Crystal; Symmetry; System; Method; Cell volume per atom [Å^3/atom]; experiment
β-tridymite silicon dioxide; P63/mmc, #194; at p = 6 GPa; r²SCAN; 16; SiO2 (P63/mmc) at ambient pressure: volume = 15.23 Å³/atom (diffraction)
AlIn5N6; P31m, #157; -; LDA; 14; -
stannite CZGSe; I-42m, #121; -; PBEsol; 22; volume = 21.73 Å³/atom (diffraction)
In3Ti2AlO9; P-3m1; -; PBE; 12; -
TiCuRbN2; P-4m2, #115; -; PET-OMat-S+D3(BJ) (machine-learned potential); 16; -
NiCo2RuSi8; C2/m, #12; -; r²SCAN; 13; -
AlGaIn2Sb4; Pmm2, #25; biaxial ε∥ = +2%, (001) plane; PBEsol; 32; -
MgCuPCl; P4/mmm; -; PBE; 18; -
monoclinic GaAlO3; C2/m; -1.6% uniaxial strain along [100]; PBEsol; 10; -
hafnium mononitride; P63/mmc, #194; -; SevenNet-l3i5 (machine-learned potential); 12; HfN (Fm-3m): volume = 11.53 Å³/atom (diffraction)
Al2ScInN4; P3m1, #156; -; PBE; 13; -
NiFe2; I4/mmm, #139; -; PW91; 12; -